{"compound": "YF3 (yttrium fluoride)", "space_group": "P-3c1", "system": "(0001) surface plane, 3.5 Å thick layer", "method": "HSE06 hybrid DFT", "surface energy [J/m2]": 0.45}
{"compound": "Cu2GeSTe2", "space_group": "Cm", "system": "Cu_Ge^0 defect, 30-atom simulation cell, with respect to the elemental phases", "method": "r2SCAN+SOC", "remark": "doubtful: it includes the strain energy of another functional's geometry", "defect formation enthalpy ΔH_f [eV]": 0.14}
{"compound": "B2 TiRu", "space_group": "Pm-3m", "system": "W substituting for Ru, 1 in 16", "method": "DFT (PBEsol)", "electronic density of states near the Fermi level (within about 0.4 eV) [states/eV per atom]": 0.341}
{"compound": "Zr3Pd12In", "space_group": "P4/mmm", "system": "V_Zr^0 defect (site 1 of 2), 32-atom simulation cell, with respect to the elemental phases", "method": "optB88-vdW", "remark": "doubtful: it includes the strain energy of another functional's geometry", "defect formation enthalpy ΔH_f [eV]": 4.36}
{"compound": "La6SbTe3S2", "space_group": "C2/m", "system": "(010) surface plane, 6.5 Å thick layer", "method": "HSE06 hybrid DFT", "remark": "doubtful: it includes the strain energy of another functional's geometry", "surface energy [J/m2]": 0.81}
{"compound": "Sc3PdGa2", "space_group": "P4/mmm", "system": "(101) surface plane, 6.3 Å thick layer", "method": "r2SCAN meta-GGA", "electronic density of states near the Fermi level (within about 0.2 eV) [states/eV per atom]": 0.819}
{"compound": "14H-lead(II) iodide", "system": "two-dimensional crystal, 4-layer stack", "method": "r2SCAN+rVV10", "mean nearest-neighbour distance [Å]": 3.237}
{"compound": "La2SnO", "system": "(001) film, about 9 Å thick (on the ordered crystal's own axes), with Lu for the outermost La", "method": "MGGAC", "calculated E_g [eV]": 0.00}
{"compound": "AgGeSiP3", "space_group": "Cm", "system": "(010) surface, 7.5 Å film", "method": "MS-B86bl", "calculated minimum direct energy gap [eV]": 0.504}
{"compound": "HfTiGe2O8", "space_group": "Imm2", "system": "neutral Ti-on-Ge antisite (site 2 of 2), 24-atom cell", "method": "HSE06 hybrid DFT", "mean radial displacement of the defect's first coordination shell (positive outward) [Å]": 0.041, "maximum host-atom displacement [Å]": 0.066}
{"compound": "Pt4GaSn", "space_group": "P4/mmm", "system": "(101) surface, 13.7 Å film", "method": "r2SCAN+SOC", "E_vac − E_F [eV]": 4.64}
{"compound": "TlGeI3", "space_group": "Pnma", "system": "V_Ge^0 defect, 40-atom simulation cell, with respect to the elemental phases", "method": "DFT-LDA", "defect formation enthalpy ΔH_f [eV]": 1.84}
{"compound": "KCuSiC", "space_group": "P4mm", "method": "HSE06 hybrid DFT", "V/N [Å³ per atom]": 29.2}
{"compound": "CdS (cadmium sulphide)", "space_group": "Cm", "method": "HSE06 hybrid DFT", "calculated largest E_g near the Fermi energy [eV]": 2.132, "calculated highest occupied to lowest unoccupied eigenvalue gap [eV]": 2.132, "experiment": "CdS (phase not stated): band gap = 2.4 eV (direct, bulk)"}
{"compound": "Sc4RhAg3", "space_group": "P4/mmm", "method": "HSE06 hybrid DFT", "V/N [Å³ per atom]": 19.2}
{"compound": "1T-vanadium disulfide", "system": "Fe_V defect, x_Fe = 11.1%", "method": "rVV10", "electronic density of states near the Fermi level (within about 0.4 eV) [states/eV per atom]": 0.583, "DOS spin polarization near E_F [%]": 12.22, "total spin magnetic moment of the cell [μB]": 2.999, "largest on-site spin moment [μB]": 0.502}
{"compound": "SrCaGe", "space_group": "P-62m", "system": "(10-10) surface plane, 20.8 Å thick layer", "method": "r2SCAN+D3(BJ)", "surface energy [J/m2]": 0.85}
{"compound": "Mg4YPt2", "space_group": "P42/mnm", "system": "(001) surface plane, 6.7 Å thick layer", "method": "HSE06 hybrid DFT", "E_vac − E_F [eV]": 3.68}
{"compound": "ordered W0.5Mo0.5Ru3", "space_group": "P-3m1", "system": "(0001) surface plane, 8.6 Å thick layer", "method": "r2SCAN meta-GGA", "mean nearest-neighbour distance [Å]": 2.547, "z_max − z_min of the slab's atomic positions [Å]": 6.393, "shortest nearest-neighbor distance [Å]": 2.528}
{"compound": "Pd6SnTe2", "space_group": "I4mm", "system": "(100) surface plane, 4.0 Å thick layer", "method": "HSE12s", "electronic density of states near the Fermi level (within about 0.2 eV) [states/eV per atom]": 0.365}
{"compound": "Li (lithium metal)", "system": "(0001)-oriented slab, about 15 Å thick, with manganese in place of the outermost lithium", "method": "DFT-LDA", "remark": "doubtful", "E_vac − E_F [eV]": 3.92}
{"compound": "rock-salt InSe", "space_group": "Fm-3m", "system": "(001) surface, 11.6 Å film", "method": "DFT-LDA", "E_vac − E_F [eV]": 4.58, "experiment": "InSe (R3m): work function = 4.5 eV ((001) face, XPS secondary-electron cutoff)"}
{"compound": "ordered YTe0.5S0.5", "space_group": "R3m", "system": "P_Te defect, 1 in every 13 substituted", "method": "r2SCAN+SOC", "remark": "doubtful: it includes the strain energy of another functional's geometry", "ΔE_sub [eV]": 0.05}
{"compound": "ordered Mg7In0.5Ga0.5", "space_group": "P4/mmm", "system": "N_i^0 defect, 64-atom simulation cell, with respect to the elemental phases", "method": "HSE06 hybrid DFT", "remark": "doubtful: it includes the strain energy of another functional's geometry", "defect formation enthalpy ΔH_f [eV]": -1.18}